{"formula": "La3Pt2Ge2", "sg": "Immm", "xc": "DFT-r2SCAN", "electronic density of states near the Fermi level (within about 0.2 eV) [states/eV per atom]": 0.636}
{"formula": "SrNiP6", "sg": "C2/m, monoclinic", "xc": "PET-OMat-S (machine-learned potential)", "cell volume per atom [A^3/atom]": 20.4}
{"formula": "CaV2O6", "sg": "C2/m, monoclinic", "case": "-1.5% uniaxial strain along [010]", "xc": "DFT-r2SCAN", "remark": "doubtful", "reciprocal of the direction-averaged inverse hole effective mass [m0]": 3.741}
{"formula": "TaPtS4", "sg": "P2/m, monoclinic", "xc": "r²SCAN+D3(BJ)", "E_form [eV/atom]": -0.77}
{"formula": "KC2N2I", "sg": "C2/m, monoclinic", "case": "+1% uniaxial strain along [010]", "xc": "mBEEF", "remark": "doubtful: differences from other cells or methods may come from unequal k-meshes, smearings or other settings", "cell volume per atom [A^3/atom]": 26.0}
{"formula": "c-TiS2", "observed": "TiS2 (P-3m1): band gap 0.3 eV (give or take 0.1, an indirect gap, at an unstated temperature, by angle-resolved photoemission, on a nearly stoichiometric sample)", "xc": "LDA+U", "calculated bandgap energy [eV]": 0.00}
{"formula": "HfV2C2", "sg": "Immm, orthorhombic", "xc": "DFT-PBEsol", "electronic density of states near the Fermi level (within about 0.2 eV) [states/eV per atom]": 0.341}
{"formula": "L12 AgCu3", "sg": "Pm-3m, cubic", "xc": "DFT-r2SCAN", "remark": "doubtful", "Fermi velocity averaged over the Fermi surface [10⁵ m/s]": 8.991}
{"formula": "Al5As3Se3", "sg": "Pmm2, orthorhombic", "xc": "DFT-r2SCAN", "cell volume per atom [A^3/atom]": 24.1}
{"formula": "TaNb2W3Al2", "sg": "C2, monoclinic", "xc": "DFT-PBEsol", "electronic density of states near the Fermi level (within about 0.2 eV) [states/eV per atom]": 0.969}
{"formula": "Ir2Pd2CoNi3Si4", "sg": "Fmm2, orthorhombic", "xc": "BLYP", "electronic density of states near the Fermi level (within about 0.4 eV) [states/eV per atom]": 0.524}
{"formula": "ZrTiV3Pt", "sg": "R3m, rhombohedral", "xc": "rMS-RPBEl", "remark": "doubtful: it includes the strain energy of another functional's geometry", "E_form [eV/atom]": -0.44}
{"formula": "Ta2Nb5", "sg": "I4/mmm, tetragonal", "case": "+2% biaxial strain in the (001) plane, other dimensions held", "xc": "DFT-PBEsol", "electronic density of states near the Fermi level (within about 0.2 eV) [states/eV per atom]": 1.490, "E(ε) − E(0) [meV/atom]": 16.27, "mean in-plane normal stress in the tension-positive convention [GPa]": 7.808}
{"formula": "Ir4Al5", "sg": "P-1, triclinic", "case": "on the lattice of Ag4Al5", "xc": "DFT (LDA)", "electronic density of states near the Fermi level (within about 0.2 eV) [states/eV per atom]": 0.719}
{"formula": "Na2H4InO4Br", "sg": "P4/nmm, tetragonal", "xc": "DFT-HSE06", "calculated lowest direct band-gap energy E_dir [eV]": 4.784, "reciprocal of the direction-averaged inverse hole effective mass [m0]": 1.733}
{"formula": "Hf3RhNi2Al3", "sg": "P-62m, hexagonal", "xc": "r²SCAN-L", "E_form [eV/atom]": -0.70}
{"formula": "InAl3N4", "sg": "R3m, rhombohedral", "xc": "DFT-r2SCAN", "B0 [GPa]": 188}
{"formula": "Cd2Pb2Se3Te", "sg": "P3m1, trigonal", "xc": "PBEsol+U", "calculated lowest direct band-gap energy E_dir [eV]": 0.623}
{"formula": "Zn5HgSiO8", "sg": "Immm, orthorhombic", "xc": "DFT-r2SCAN", "median optical excitation energy [eV]": 7.978}
{"formula": "Nb2Os3Sn2", "sg": "R3m", "case": "-3% uniaxial strain along [0001], other dimensions held", "xc": "DFT-r2SCAN", "median optical excitation energy [eV]": 2.949, "E(ε) − E(0) [meV/atom]": 19.95, "applied uniaxial stress (σ > 0 for tension) [GPa]": -12.19}
{"formula": "AlTa3C4", "sg": "C2/m", "xc": "DFT-PBEsol", "cell volume per atom [A^3/atom]": 10.6}
{"formula": "Fe12NiPd3", "sg": "Pm-3m, cubic", "xc": "PET-OMat-S (machine-learned potential)", "lowest zone-centre optic mode frequency (negative when imaginary) [cm⁻¹]": 77.11}
{"formula": "Ta4SnC2As", "sg": "P-6m2, hexagonal", "case": "+2.4% biaxial strain in the (0001) plane", "xc": "DFT-HSE06", "electronic density of states near the Fermi level (within about 0.2 eV) [states/eV per atom]": 0.262, "E(ε) − E(0) [meV/atom]": 15.85, "mean in-plane normal stress in the tension-positive convention [GPa]": 7.202}
{"formula": "Cu2HgTiS4", "sg": "I-42m, tetragonal", "xc": "WC", "cell volume per atom [A^3/atom]": 19.9}
{"formula": "Li2AgIn", "sg": "F-43m, cubic", "xc": "DFT-PBEsol", "E_form [eV/atom]": -0.31}
{"formula": "InAl3BP5", "sg": "R3m, rhombohedral", "case": "on the lattice of InAl3BAs5", "xc": "DFT-HSE06", "calculated bandgap energy [eV]": 0.97}
{"formula": "Al2Mo2AgCu3", "sg": "P4mm, tetragonal", "xc": "DFT-r2SCAN", "calculated bandgap energy [eV]": 0.00}
{"formula": "MnFeCo3PtNi2", "sg": "P2/m, monoclinic", "case": "+1.2% biaxial strain in the (001) plane", "xc": "DFT-HSE06", "electronic density of states near the Fermi level (within about 0.2 eV) [states/eV per atom]": 0.321, "DOS spin polarization near EF [%]": -37.33, "highest spin magnetic moment among all atomic sites [Bohr magnetons]": 3.881}
{"formula": "MnW5", "sg": "Cmmm, orthorhombic", "case": "no spin", "xc": "DFT-PBEsol", "cell volume per atom [A^3/atom]": 14.9}
{"formula": "CH6N4O4", "sg": "P2_1/c, monoclinic", "case": "at 8 GPa", "xc": "r²SCAN+D4", "effective mass of electrons [m0]": 3.05}
{"formula": "GaAl3BAs5", "sg": "R3m, rhombohedral", "xc": "DFT-HSE06", "calculated bandgap energy [eV]": 1.03}
{"formula": "M-Nb2O5", "case": "+2% uniaxial strain along [110], other dimensions held", "observed": "unstrained Nb2O5 (phase not stated): electron mass 3 m_e (density-of-states)", "xc": "r²SCAN+SOC", "effective mass of electrons [m0]": 0.59}